Computed values

Experiment gives Rh (Fm-3m) a volume of 13.75 Å³/atom (diffraction). Calculations on fcc elemental rhodium with LDA yield a V/N of 13.2 Å3/atom.

With PET-OMat-S (machine-learned potential), we obtain for UPd2Ga3 in P6/mmm (remark: not the ground state) a V/N of 17.8 Å3/atom.

With HSE06, we obtain for Y2CoIr2Rh in C2/m a V/N of 16.8 Å3/atom.

With SOGGA, we obtain for Ag2AuAl in P4/mmm a V/N of 16.1 Å3/atom.

Calculations on TiTaO4 in P21/c with r²SCAN yield a V/N of 11.2 Å3/atom.

With HSE03, we obtain for Nb6Au7 in R-3m a V/N of 17.8 Å3/atom.

With r²SCAN, we obtain for Mo5Ni2 in C2/m (at 9 GPa) a V/N of 13.8 Å3/atom.

Calculations on Ti8NiHg3 in P4/mmm with r²SCAN yield a V/N of 17.2 Å3/atom.

Calculations on W4SeTe7 in Pm (+1.6% uniaxial strain along [100]) with rev-vdW-DF2 yield a V/N of 25.1 Å3/atom.

Calculations on BaPbRu2O6 in P3m1 with SevenNet-0 (machine-learned potential) yield a V/N of 15.5 Å3/atom.

With HSE06, we obtain for LaScO2Se in Cmcm (uniaxial strain ∥ [100]: +3.6%) a V/N of 18.4 Å3/atom.

Calculations on Al3B4P5As2 in Imm2 with mBEEF yield a V/N of 15.6 Å3/atom.

With PET-OMAD-S+D3(BJ) (machine-learned potential), we obtain for GeI3 in R-3 (under biaxial strain of +3% in the (10-10) plane) a V/N of 38.6 Å3/atom.

With PBEsol, we obtain for Li2Se2BiPS2 in Pm a V/N of 21.6 Å3/atom.

Calculations on wolframite-type nickel(II) molybdate (at a pressure of 5 GPa) with PBEsol yield a V/N of 10.0 Å3/atom.

Calculations on Co2AgS4 in Fd-3m with PBEsol yield a V/N of 15.8 Å3/atom.

With r²SCAN, we obtain for Ti3Sn in Cmcm (-3% biaxial strain in the (001) plane) a V/N of 17.1 Å3/atom.

Calculations on MgLaNi2Sn2 in P-3m1 with PBEsol yield a V/N of 20.0 Å3/atom.

Calculations on Lu3ScO6 in R-3 with SevenNet-0 (machine-learned potential) yield a V/N of 13.5 Å3/atom.

Calculations on TiNbInC in P-3m1 with r2SCAN+SOC yield a V/N of 15.4 Å3/atom.

Calculations on ZrRuMnAl in F-43m (-0.8% uniaxial strain along [001]) with PBEsol yield a V/N of 14.7 Å3/atom.

With optB88-vdW, we obtain for Rh3Ag2Cu2 in I4mm a V/N of 14.5 Å3/atom.

When Li2ZnGeSe4 (Pc) is measured, the volume is 23.15 Å³/atom (296 K, diffraction). Calculations on Li2ZnGeSe4 in I-42m with PBEsol yield a V/N of 22.7 Å3/atom.

With HSE03, we obtain for Pd8AgAu in P2/m a V/N of 15.5 Å3/atom.

Calculations on Sn2Pb2GeSTe4 in Imm2 (under biaxial strain of -0.5% in the (001) plane) with SevenNet-l3i5 (machine-learned potential) yield a V/N of 31.7 Å3/atom.

With SevenNet-l3i5 (machine-learned potential), we obtain for HfZr3N4 in C2/m a V/N of 12.1 Å3/atom.

Calculations on SrGeSe2 in Pmc21 with PBEsol yield a V/N of 25.2 Å3/atom.

Calculations on Au3In3S3Te2Se in Cm with HSE06 (remark: doubtful: this method may have relaxed the cell to another structure than the given one) yield a V/N of 29.8 Å3/atom.

In experiments on unstrained MgB4 (Pnma), the volume is 9.04 Å³/atom (diffraction). With PET-OMat-S (machine-learned potential), we obtain for MgB4 (magnesium tetraboride) in Pnma (under biaxial strain of +1.2% in the (001) plane) a V/N of 9.1 Å3/atom.

With PBEsol, we obtain for In2AlP3 in Cm a V/N of 23.6 Å3/atom.

With r²SCAN, we obtain for Ba2InP2 in Cmc21 a V/N of 32.4 Å3/atom.

With PET-OMat-S+D3(BJ) (machine-learned potential), we obtain for CaS2C2O6F6 in R-3 (under biaxial strain of +1.2% in the (0001) plane) a V/N of 15.6 Å3/atom.